When wz-ZnO with a cation-site Ca concentration of 8.33% ((0001) film at +2% biaxial strain, one quasi-random Zn44Ca4O48 cell) is calculated with DFT-LDA (remark: the same calculation in HSE06 missed its lab check), the computed band gap (counting any defect levels) is 1.09 eV.
We ran HSE06 on r2SCAN+rVV10 geometries on wz-GaN with a cation-site Y concentration of 16.7% ((0001) film at 0% biaxial strain, one quasi-random Ga40Y8N48 cell) (remark: this method missed its lab check) and found that its computed band gap (counting any defect levels) is 3.16 eV.
When monoclinic P21/c ZrO2 with 6.25% cation-site Gd doping and 1.56% of O sites vacant for charge compensation (clamped to the polar phase's (001) plane at +3% biaxial strain, in its own lowest orientation, one quasi-random Zr30Gd2O63 cell) is calculated with r2SCAN+rVV10 (remark: not checked against measurements; 4f levels left out), the computed band gap (counting any defect levels) is 4.09 eV.
When antipolar orthorhombic (Pbca) Hf0.5Zr0.5O2 with Yb on 12.5% of the cation sites and compensating vacancies on 3.12% of the O sites (stress-free, one quasi-random Hf14Zr14Yb4O62 cell) is calculated with HSE06 on r2SCAN+rVV10 geometries (remark: not checked against measurements; 4f levels left out), the computed band gap (counting any defect levels) is 5.33 eV.
We ran HSE06 on r2SCAN+rVV10 geometries on a bilayer of WSSe (S-W-Se from the bottom) on MoSe2 in AbA BcB stacking (sites lettered from the bottom, anions in capitals, strained to a common lattice) (remark: not checked against measurements) and found that its computed band gap is 1.49 eV.
We ran HSE06 on r2SCAN+rVV10 geometries on cation-deficient wurtzite ZnO with 2.08% of cation sites vacant to compensate Sc on 4.17% of cation sites (stress-free, one quasi-random Zn45Sc2O48 cell, uniform polarization reversal through the layered hexagonal structure) and found that its computed band gap (at the transition state) is 2.77 eV.
We ran DD-PBE0 on r2SCAN+rVV10 geometries on a rutile TiO2 supercell of 12 formula units with 3 Ti replaced by Sc and another 1 Sc added interstitially (lowest arrangement found, stress-free, space group P1) (remark: not checked against measurements; the rutile cell can't hold a distortion that may lower it) and found that its computed band gap is 3.89 eV.
When t-phase Hf0.5Zr0.5O2 (space group P42/nmc) with 6.25 cation% Ge (clamped to the polar phase's (111) plane at +3% biaxial strain, in its own lowest orientation, one quasi-random Hf15Zr15Ge2O64 cell) is calculated with r2SCAN+rVV10 (remark: not checked against measurements; the tetragonal cell is distorted, and is tetragonal only on average), the computed band gap (counting any defect levels) is 4.66 eV.
When the monoclinic P21/c phase of ZrO2 with 6.25 cat.% Y, a compensating O-vacancy site fraction of 1.56% and an uncompensated one of 1.56% (stress-free, one quasi-random Zr30Y2O62 cell) is calculated with HSE06 on r2SCAN+rVV10 geometries (remark: not checked against measurements), the computed band gap (counting any defect levels) is 2.29 eV.
When monoclinic P21/c ZrO2 (clamped to the polar phase's (001) plane at +2% biaxial strain, in its own lowest orientation) is calculated with HSE06 on r2SCAN+rVV10 geometries (remark: not checked against measurements), the computed band gap is 5.28 eV.
We ran HSE06 on r2SCAN+rVV10 geometries on Hf0.5Zr0.5O2:La (Pca2₁, 6.25% cation-site substitution, 1.56% of O sites vacant for charge balance) ((111) film at +1% biaxial strain, one quasi-random Hf15Zr15La2O63 cell, uniform polarization reversal through the tetragonal structure) (remark: the tetragonal structure is no minimum here, so the path may pass by others) and found that its computed band gap (at the transition state) is 4.91 eV.
We ran r2SCAN+rVV10//rev-vdW-DF2 on CdCl2-type NiI2 (remark: open d shells are described poorly without a U; on a k-mesh that can miss the band edges) and found that its computed band gap is 1.23 eV. In the lab, it shows a band gap of 1.8 eV (single crystal, 100 K, photoconductivity).
When rutile TiO2 with 2 Al for Ti and 1 O vacancy in 8 formula units (lowest arrangement found, (100) film at -1% biaxial strain, space group P1) is calculated with HSE06 on r2SCAN+rVV10 geometries (remark: not checked against measurements), the computed band gap is 3.80 eV.
We ran r2SCAN+rVV10 on wurtzite ZnO with Hf on 4.17% of the cation sites and compensating vacancies on 4.17% of the cation sites (stress-free, one quasi-random Zn44Hf2O48 cell) (remark: the same calculation in HSE06 missed its lab check) and found that its computed band gap (counting any defect levels) is 1.01 eV.
When Li-doped antipolar orthorhombic Pbca ZrO2 with 6.25% Li on the cation sites and 4.69% charge-compensating O vacancies on the O sites (stress-free, one quasi-random Zr30Li2O61 cell) is calculated with r2SCAN+rVV10 (remark: not checked against measurements), the computed band gap (counting any defect levels) is 4.14 eV.
We ran DFT (PBEsol) on AlN:La (8.33 cat%), layered hexagonal structure with the layers fixed flat (stress-free, one quasi-random Al44La4N48 cell) (remark: the same calculation in HSE06 missed its lab check) and found that its computed band gap (counting any defect levels) is 2.40 eV.
When ZrO2:Co (Pca2₁, 6.25% cation-site substitution, 3.12% of O sites vacant for charge balance) (stress-free, one quasi-random Zr30Co2O62 cell, lowest unconstrained path found for polarization reversal in 32 formula units) is calculated with HSE06 on r2SCAN+rVV10 geometries, the computed band gap (at the transition state) is 4.43 eV.
We ran r2SCAN meta-GGA on monoclinic (P21/c) ZrO2 with Y on 12.5% of the cation sites and Mo on 6.25% of the cation sites (stress-free, one quasi-random Zr26Y4Mo2O64 cell) (remark: not checked against measurements) and found that its computed band gap (counting any defect levels) is 2.10 eV.
We ran r2SCAN+rVV10 on polar orthorhombic (Pca21) HfO2 with uncompensated vacancies on 1.56% of the O sites (clamped to the polar phase's (111) plane at 0% biaxial strain, in its own lowest orientation, Hf32O63 cell) (remark: not checked against measurements) and found that its computed band gap (counting any defect levels) is 2.10 eV.
We ran HSE06 on r2SCAN+rVV10 geometries on polar orthorhombic (Pca21) Hf0.5Zr0.5O2 with Ge on 6.25% of the cation sites and uncompensated vacancies on 3.12% of the O sites (stress-free, one quasi-random Hf15Zr15Ge2O62 cell, uniform polarization reversal with the polar and spacer layers swapping roles) and found that its computed band gap (at the transition state) is 3.70 eV.
We ran LDA on r2SCAN+rVV10 geometries on bulk wurtzite Al0.67Sc0.33N (ordered alloy with zigzag chains of the rarer cation, at +2% biaxial strain in its (0001) plane) (remark: not checked against measurements) and found that its computed band gap is 2.22 eV.
When Hf0.5Zr0.5O2:Mg (Pca2₁, 6.25% cation-site substitution, 3.12% of O sites vacant for charge balance) (stress-free, one quasi-random Hf15Zr15Mg2O62 cell, lowest unconstrained path found for polarization reversal in 32 formula units) is calculated with HSE06 on r2SCAN+rVV10 geometries, the computed band gap (at the transition state) is 5.59 eV.
When the noncentrosymmetric orthorhombic Pca2₁ polymorph of Hf0.5Zr0.5O2 ((111) film at +2% biaxial strain, one quasi-random Hf16Zr16O64 cell, lowest unconstrained path found for polarization reversal in 32 formula units) is calculated with HSE06 on r2SCAN+rVV10 geometries (remark: the saddle is unconfirmed), the computed band gap (at the transition state) is 5.81 eV.
We ran HSE06 hybrid DFT on Zn0.67Mg0.33O in the wurtzite structure with 4.17% of its O atoms removed without charge compensation (stress-free, one quasi-random Zn32Mg16O46 cell) (remark: this method missed its lab check) and found that its computed band gap (counting any defect levels) is 2.89 eV.